Simulation summary

PET-OMAD-S (machine-learned potential) run on Mg3ZnO4 (R-3m) finished: atomic volume = 9.5 Å³/atom
PBE run on HgBe3S4 (P3m1) finished: hole effective mass (harmonic mean over directions) = 0.694 m0, G_VRH = 43.51 GPa, E_Hill = 109.7 GPa, stiffness matrix element C11 = 125.2 GPa, stiffness matrix element C12 = 44.65 GPa
PBE run on petříčekite (CuSe2) finished: cell parameter a = 5.053 Å, cell parameter along the b axis = 6.242 Å, cell length c = 3.811 Å, theoretical density = 6.120 g/cm3, mean distance to the closest neighbouring atom = 2.440 Å [experimental value: a = 5.025, b = 6.194, c = 3.745 Å (diffraction, on the paper's own axes)]
GFN1-xTB (tight binding) run on ordered Ge0.2Si0.8C (Cm), pressurized to 4 GPa finished: calculated min. direct gap = 2.567 eV
PBEsol run on In2Te3, sheet finished: electron work function = 5.35 eV
rigid-ion Morse (force field) run on CaSrZr2O6 (Amm2) finished: atomic volume = 14.3 Å³/atom
LDA run on strontium niobium titanium oxide Sr2NbTiO6 (P4/mmm), ε_biax = +4.5% in the (100) plane, all other strains zero finished: average DOS within approximately ±0.2 eV of the Fermi level = 0.212 states/eV per atom, E(ε) − E(0) = 64.07 meV/atom, avg. in-plane stress (+ = tension) = 17.01 GPa
LDA run on stannite Cu2ZnSnS4 finished: atomic volume = 18.9 Å³/atom [experimental value: Cu2ZnSnS4 (I-4): volume = 20.02 Å³/atom (293 K, diffraction)]
PBE run on InGaAl2O6 (Cm), -0.5% uniaxial strain along [100] finished: me* = 0.30 m0
MACE-MPA-0 (machine-learned potential) run on magnesium aluminum lead oxide MgAl2PbO6 (P4/mmm) finished: E_f = -2.11 eV/atom
LDA run on MnTe (P63/mmc), at 4 GPa finished: DOS at EF = 1.226 states/eV per atom, average electron speed at the Fermi level = 2.336 10⁵ m/s, spin polarisation near the Fermi level = -31.65 %, largest single-site spin moment (m_max) = 1.444 μB [experimental value: MnTe (NiAs type, P63/mmc) at ambient pressure: ordered moment = 5 μB (for Mn)]
LAK run on copper aluminum oxide CuAlO2 (P4mm) finished: calculated E_gap = 0.00 eV
PBEsol run on Ni-Cu-Sn compound Ni3Cu3Sn2 (Pm) finished: shortest bond length from Sn to its first coordination sphere = 2.616 Å, longest Sn–X distance (X = first-shell neighbor) = 2.733 Å
PBEsol run on LiMnAsO4 (I-4) finished: net magnetic moment μ = 0.71 μB per atom
r²SCAN+rVV10 run on NbMoSe4 (P-6m2) finished: average DOS within approximately ±0.2 eV of the Fermi level = 0.457 states/eV per atom
PBEsol run on monoclinic AlNbO4 (C2/m) finished: atomic volume = 11.7 Å³/atom